Calculated properties

| compound | symmetry | system | functional | remark | result | experimental value |
|---|---|---|---|---|---|---|
| CdNaP | Pnma, orthorhombic | - | r2SCAN | - | theoretical density 4.41 g/cm^3; signed distance to the hull of all other phases (positive above) -96 meV atom⁻¹; cohesion energy 2.30 eV atom⁻¹ | - |
| Al7Co8 (123) surface | P4/m, tetragonal | - | PET-MAD, on structures that it relaxed and DFT didn't | on (123), next to Co | energy barrier for dissociating gaseous N2 on the surface from a machine learning force field (MLFF), with structures optimised by the same model 0.60 eV; MLIP activation barrier E_a for dissociation of adsorbed N2 at MLIP-optimized geometries 1.16 eV; E_TS for N2 dissociation (relaxed and evaluated with an ML potential) 0.60 eV; dissociative adsorption energy of N2 with fragments on neighboring sites, relaxed and evaluated with a machine-learned potential -2.34 eV | - |
| GaMg6AgSe8 | Cm, monoclinic | - | HSE06 | - | V/N 26.2 Å3/atom | - |
| Pt2Ni3Co | C2/m, monoclinic | - | r2SCAN | - | net magnetic moment μ 0.85 μB per atom | - |
| Al2InBeAsSe4 | P1, triclinic | - | HSE06 | - | calculated VBM–CBM gap 2.93 eV | - |
| Mn3NiGe3 | Pnma | (001) surface | r2SCAN | - | WF 4.55 eV | - |
| Ti2Re3Al | P63/mmc | (0001) surface | r2SCAN | - | WF 4.01 eV | - |
| V16RbS4 | Cmmm, orthorhombic | - | r2SCAN | - | weighted surface energy γ̄ (Wulff shape) 0.70 J/m²; Wulff area ratio A_{hkl}/A_total for the dominant form 71 %; elongation of the equilibrium morphology 1 | - |
| Sn3CrGe3Te7 (01-12) surface | R3, rhombohedral | - | r2SCAN | - | surface energy γ 0.22 J/m² | - |
| MgTe | P4_2/mnm, tetragonal | - | HSE06 | - | calculated direct band gap 3.28 eV; bandgap calculated with spin–orbit coupling (SOC) 3.04 eV | MgTe (F-43m): band gap = 3.5 eV (quoted in the Experimental column of Table 1); MgTe (phase not stated): band gap = 3.5 eV (approximate) |
| Ni2Lu2I | P6_3/mmc, hexagonal | - | r2SCAN | - | net magnetic moment μ 0.00 μB per atom | - |
| LaTiN2 | P4/nmm | (102) surface | PBEsol | - | WF 3.62 eV | - |
| Pt5La2B2 | P4/mmm, tetragonal | - | LDA | - | V/N 16.2 Å3/atom | - |
| Ti2CBi | C2/m, monoclinic | - | a learned potential, on a structure that the potential relaxed and DFT didn't | - | equilibrium volume V_0 from ML force field relaxation only (no DFT relaxation) 17.22 Å3/atom; E_f (MLIP energy and geometry, not DFT-relaxed) -0.591 eV atom⁻¹; ΔE_MLIP vs. competing phases (MLIP-relaxed, not DFT-relaxed) 20 meV atom⁻¹ | - |
| CaSrBaLi4Si2N6 | C2, monoclinic | - | r2SCAN | - | V/N 12.3 Å3/atom | - |
| NbRbS2 | P6_3/mmc, hexagonal | - | r2SCAN | - | shear modulus 48 GPa; Young's modulus of elasticity 118 GPa | - |
| Ru4CsSi2As2 | P4/mmm, tetragonal | - | r2SCAN | - | net magnetic moment μ 0.00 μB per atom | - |
| TaPaBaO6 | Pna2_1, orthorhombic | - | r2SCAN | - | V/N 15.6 Å3/atom | - |
| VAgCs2Te4 | Fddd, orthorhombic | - | r2SCAN+rVV10 | - | compression modulus 16 GPa | - |
| Hf2N2Te (10-11) surface | P-3m1, trigonal | - | PBEsol | - | WF 4.37 eV | - |
| Ni3ZnB | Pm-3m | - | r2SCAN | - | compression modulus 186 GPa | - |
| KCu3Ni3ScP8O28 | P2, monoclinic | - | HSEsol | the magnetic order is undecided | net magnetic moment μ 0.02 μB per atom | - |
| Sn5GaCd5Ag12GdTe12Se12 | P1, triclinic | - | r2SCAN+rVV10 | - | compression modulus 43 GPa | - |
| Hf2Te | C2/m | - | r2SCAN | - | compression modulus 85 GPa | - |